At the PBEsol+SOC level, Mn2RuAl3 (space group P4/mmm) shows a magnetic moment of 0.8 μB per atom. At the r2SCAN level, NiAl4Ge (space group P4/mmm) shows a calculated energy band gap of 0.0 eV. According to PBEsol, Na2Ba (space group P63/mmc) has an average volume per atom of 44 A^3/atom. Measurements on Na2Ba (P63/mmc) find a volume of 47.33 Å³/atom (diffraction). According to r2SCAN, La2Rh2Ag (space group P2/m) (-1.2% biaxial strain in the (001) plane) has a wavenumber of the lowest-lying optical phonon at the Brillouin zone centre (negative if imaginary) of 45.39 cm⁻¹. At the HSE06 level, Cs2YLuS4 (space group P-3m1) shows a calculated smallest direct gap of 3.856 eV. According to PBEsol, TaW5Ti2 (space group I4/mmm) has a wavenumber of the lowest-lying optical phonon at the Brillouin zone centre (negative if imaginary) of 125.4 cm⁻¹, an e-ph resistivity at room temperature (I ∥ ab) of 11.05 μΩ cm, a phonon-limited electrical resistivity ρ_c at room temperature of 10.99 μΩ cm, an electron-phonon interaction constant lambda of 0.577 and an electronic MFP λ_e (T = 300 K) of 5.673 nm. At the r2SCAN level, ordered Si0.5Ge0.375Sn0.125 (space group R3m) shows a DOS within ~0.2 eV of E_F of 0.058 states/eV per atom. At the PBEsol level, ZrWO4 (space group Cmmm) shows a DOS within ~0.2 eV of E_F of 0.673 states/eV per atom. At the HSE06 level, Ti3Ga (space group Pm-3m) shows an average volume per atom of 16 A^3/atom. In the lab, Ti3Ga (P63/mmc) shows a volume of 16.54 Å³/atom (diffraction). According to MACE-MPA-0 (machine-learned potential), ZrVC2 (space group P63/mmc) (remark: doubtful: it relaxed to a cell whose proportions differ from the given one's by over 8%) has a wavenumber of the lowest-lying optical phonon at the Brillouin zone centre (negative if imaginary) of 135.9 cm⁻¹. At the optPBE-vdW level, VAu3 (space group I4/mmm) (remark: not the ground state) shows a DOS within ~0.2 eV of E_F of 1.097 states/eV per atom, a ⟨v_F⟩ of 2.394 10⁵ m/s, a degree of spin polarisation around E_F of 53.92 % and a largest on-site spin moment of 2.184 Bohr magnetons. At the PBEsol level, ordered Ge0.75Sn0.25 (space group P3m1) (remark: without LO-TO splitting) shows a highest optical phonon frequency at Γ of 267 cm⁻¹. According to mTASK, Na5H4F (space group R-3m) has a conduction-band effective mass of 0.58 m_0. According to HSE06, Ca2OsO6 (space group P-3) has a calculated energy band gap of 2.0 eV. According to PBE0, sodium hydroselenide (space group Amm2) has a calculated smallest direct gap of 3.696 eV. At the PET-OMAD-S (machine-learned potential) level, In2GaAlO6 (space group P-6m2) shows a Hill shear modulus of 81.90 GPa, a Young's modulus (Voigt–Reuss–Hill average) of 214.0 GPa, a stiffness matrix element C11 of 283.1 GPa, a stiffness matrix element C12 of 148.8 GPa, a stiffness matrix element C13 of 126.4 GPa and a stiffness matrix element C33 of 288.1 GPa. At the PET-OMat-S (machine-learned potential) level, InBAl2Sb4 (space group I-4) shows an average volume per atom of 28 A^3/atom. According to PBEsol, Ni2CuAl (space group Fm-3m) has an E_form of -0.4 eV/atom. Measurements on Ni2CuAl (alloy, Pm-3m) find a formation enthalpy of -155.6 kJ/mol, or -0.4032 eV/atom (high-temperature direct reaction calorimetry). At the optB86b-vdW level, MoNiGe (space group Imma) shows a DOS within ~0.2 eV of E_F of 0.648 states/eV per atom. According to r²SCAN+D3(BJ), In2Ga2STe3 (space group Pm) has an average volume per atom of 31 A^3/atom. At the TPSSh level, CsCa2InCl6 (space group R3) shows a calculated energy band gap of 4.8 eV. At the r2SCAN level, Ba2LaSbO6 (space group C2/m) (on the lattice of Ba2LaBiO6) (remark: without LO-TO splitting) shows a highest optical phonon frequency at Γ of 672 cm⁻¹. According to r2SCAN, Zr2CuAl (space group Pmmm) has a calculated density of 6.259 g/cm^3, an average nearest-neighbour interatomic distance of 2.832 angstrom, a cell parameter a of 3.176 angstrom, a lattice parameter b of 3.977 angstrom, a c-axis length of 5.733 angstrom and a mean bond length between the Cu site and its 12 nearest neighbours of 2.943 angstrom. According to HSE06, AlBAs2 (space group P-4m2) (+0.75% biaxial strain in the (001) plane) has an ε_⊥ (normal to the (001) plane) of -0.486 %. At the r2SCAN level, LaIrZn (space group P-6m2) (+2.4% uniaxial strain along [1-100]) (remark: without LO-TO splitting) shows a highest optical phonon frequency at Γ of 224 cm⁻¹. At the evGW0@r²SCAN level, GaBNP (space group Pmc21) (-3.6% uniaxial strain along [100]) shows a calculated smallest direct gap of 1.540 eV. According to r²SCAN+D3(BJ), Si5C (space group I-4m2) (+1.5% biaxial strain in the (001) plane) has a calculated energy band gap of 0.0 eV. According to BEEF-vdW, MgZrPd2 (space group Fm-3m) (remark: without LO-TO splitting) has a highest optical phonon frequency at Γ of 248 cm⁻¹. At the PET-OMat-S (machine-learned potential) level, MoCu6Al (space group P4/mmm) (remark: without LO-TO splitting) shows a highest optical phonon frequency at Γ of 309 cm⁻¹. At the LDA level, AlB2N2P (space group I-4m2) shows a reciprocal of the direction-averaged inverse hole effective mass of 0.370 m_0. According to HSE06, InGeTe2 (space group R-3m) (+1.5% biaxial strain in the (0001) plane) (remark: without LO-TO splitting) has a highest optical phonon frequency at Γ of 145 cm⁻¹. At the r2SCAN level, sodium hexafluorohafnate(IV) (space group P-31m) shows an E_form of -3.7 eV/atom.